Calculated properties

Q: What does DFT (LDA) give for tetragonal Mo-Al compound Mo$_{2}$Al$_{3}$ (space group I4/mmm)?
A: The density of states within about 0.2 eV of the Fermi level is 0.525 states/eV per atom.

Q: What does DFT (LDA) give for rhombohedral H$_{3}$Cu$_{2}$O$_{3}$Cl (space group R$\bar{3}$m)?
A: The density of states within about 0.4 eV of the Fermi level is 0.425 states/eV per atom.

Q: What does DFT-r2SCAN give for Cd3In (space group Immm) (+0.8% uniaxial strain along [100])?
A: The density of states within about 0.2 eV of the Fermi level is 0.292 states/eV per atom and the mean Fermi velocity is 13.10 10⁵ m/s.

Task: estimate the DFT-r2SCAN result for beta-quartz SiO$_{2}$.
Answer: volume 13.7 Å³ per atom
Measurements on it find a volume of 13.23 Å³/atom (diffraction).

Q: What does DFT-PBEsol give for a sheet of WSeTe (+2.25% uniaxial strain along a shortest lattice vector) (remark: doubtful)?
A: The electron affinity is 3.99 eV.

Task: estimate the PET-OMAD-S (machine-learned potential) result for orthorhombic W$_{2}$MoO$_{9}$ (tungsten molybdenum oxide) (space group Cmmm) (biaxial ε$_{∥}$ = +0.8%, (001) plane).
Answer: volume 15.2 Å³ per atom

Q: What does PET-OMat-S (machine-learned potential) give for tetragonal BaO2 (space group I4/mmm) (+1.5% uniaxial strain along [110])?
A: The energy relative to the unstrained cell is 1.233 meV/atom and the uniaxial stress, positive in tension is 1.508 GPa.

Q: What does GW (G₀W₀@PBE) give for tetragonal AuI (gold iodide) (space group P4$_{2}$/ncm) (biaxial ε$_{∥}$ = +4.5%, (001) plane)?
A: The calculated band gap is 2.62 eV.

Q: What does DFT-PBE give for Ti3TaNb4Ru8 (space group P4mm) (-0.5% biaxial strain in the (100) plane) (remark: doubtful)?
A: The energy relative to the unstrained cell is 1.186 meV/atom.

Task: estimate the CHGNet 0.3.0 (machine-learned potential) result for tetragonal SrInMnO$_{4}$ (strontium indium manganese oxide) (space group I4mm) (remark: not the ground state; without LO-TO splitting).
Answer: top optical phonon 590 cm⁻¹

Q: What does rigid-ion Morse (force field) give for orthorhombic Sr$_{2}$ZrSnO$_{6}$ (strontium zirconium tin oxide) (space group Amm2) (remark: doubtful)?
A: The shear modulus (Hill average) is 97.38 GPa, the Young's modulus (Hill average) is 244.9 GPa, the Poisson's ratio (Hill average) is 0.257, the longitudinal speed of sound in a polycrystal is 7.215 km/s, the transverse speed of sound in a polycrystal is 4.124 km/s and the elastic Debye temperature is 566.7 K.

Task: estimate the MACE-MPA-0 (machine-learned potential) result for trigonal NaTi$_{2}$O$_{3}$ (sodium titanium oxide) (space group P$\bar{3}$m1) (uniaxial strain ε = -1.2% along [11$\bar{2}$0]).
Answer: volume 10.5 Å³ per atom